Computed values

Within DFT-HSE06, BaZnO₂ [P3₁21, no. 152] is found to have a calculated minimum direct energy gap of 4.00 eV, a calculated Eg^SOC of 3.97 eV, a ρ_calc of 5.79 g/cm^3 and a ΔE vs. competing phases of -16 meV atom⁻¹.
CaB2C4 [Amm2] was studied in DFT-HSE06, where its calculated minimum direct energy gap equals 0.33 eV, its ρ_calc equals 2.30 g/cm^3 and its ΔE vs. competing phases equals -24 meV atom⁻¹.
HfTe3O8 [Ia-3] was studied in DFT-HSE06, where its calculated minimum direct energy gap equals 5.31 eV, its ρ_calc equals 6.11 g/cm^3 and its ΔE vs. competing phases equals -22 meV atom⁻¹.
BaBiO₂Cl [Cmcm, no. 63] was studied in DFT-HSE06, where its calculated minimum direct energy gap equals 4.36 eV and its calculated Eg^SOC equals 4.04 eV. In the lab, it shows a band gap of 3.71 eV (powder, UV-vis diffuse reflectance).
delafossite CuScO₂ [R3̄m, no. 166] was studied in HSEsol, where its calculated minimum direct energy gap equals 3.61 eV, its ρ_calc equals 4.68 g/cm^3 and its ΔE vs. competing phases equals -7 meV atom⁻¹. In experiments on it, the optical gap is 3.88 eV (3-layer polytype, powder, UV-vis absorption spectra).
Within DFT-HSE06, CaO₂ [C2/c, no. 15] is found to have a calculated minimum direct energy gap of 5.89 eV.
Within DFT-HSE06, GaTe [R-3m] is found to have a calculated minimum direct energy gap of 1.24 eV and a calculated Eg^SOC of 0.69 eV. Measurements on GaTe (C2/m) find a band gap of 1.79 eV (roughly, extrapolated from 10 K, by photoreflectance, on a single crystal). Measurements on GaTe (P63/mmc) find a smallest direct gap of 1.45 eV (film, optical transmission).
HgZn₂Te₃ [Cc, no. 9] was studied in DFT-HSE06, where its calculated minimum direct energy gap equals 1.44 eV.
Pr₂ZrS₅ [Pnma, no. 62] was studied in DFT-HSE06 (remark: 4f levels left out), where its calculated minimum direct energy gap equals 1.80 eV and its calculated Eg^SOC equals 1.78 eV.
Within r2SCAN+U, MgVSi2O6 [P21/c] is found to have a calculated minimum direct energy gap of 2.33 eV.
Within DFT-HSE06, Hg9O2F14 [P-3] is found to have a calculated minimum direct energy gap of 2.19 eV.
Within DFT-HSE06, HgZn₂Ge₃I₁₂ [Pm, no. 6] is found to have a calculated minimum direct energy gap of 2.21 eV and a calculated Eg^SOC of 1.58 eV.